DFT results

| crystal | symmetry | measured | method | volume per atom [Å3/atom] |
|---|---|---|---|---|
| BaSn2 | P-3m1 | volume 34.65 Å³/atom (293 K, diffraction) | r²SCAN | 35.9 |
| C4H12AlLi | P2_1/c | volume 9.75 Å³/atom (100 K, diffraction) | r2SCAN+rVV10 | 9.1 |
| TlBeMnS3 | Cmcm | - | r²SCAN | 20.5 |
| Mo2IrPt | Pmmm | - | r²SCAN | 15.0 |
| PdPt8Cu2 | C2/m | - | r²SCAN | 14.6 |
| TbFe4Al9Si6 | P4_2/nmc | volume 14.41 Å³/atom (298 K, diffraction) | r²SCAN | 13.9 |
| MgFe2PdO6 | R3 | - | r2SCAN+U | 10.3 |
| Sr5Ag2Au | I4/mcm | - | r²SCAN | 34.7 |
| Sc3NiAl3Ge2 | P-62m | - | r²SCAN | 16.8 |
| BaAg2Au4 | I4/mmm | - | r²SCAN | 21.2 |
| Heusler Cu2ZrAl | Fm-3m | - | r²SCAN | 14.9 |
| TiRh2Zn | P4/mmm | - | r²SCAN | 13.9 |
| ordered IrGe0.5Si0.5 | P2_1/c | - | r²SCAN | 14.8 |
| Cs2PdBr2F4 | I4/mmm | - | r2SCAN+rVV10 | 22.7 |
| CaRuGa4 | Pmma | - | r²SCAN | 18.3 |
| Rb3AgSe4 | Immm | - | r2SCAN+rVV10 | 33.8 |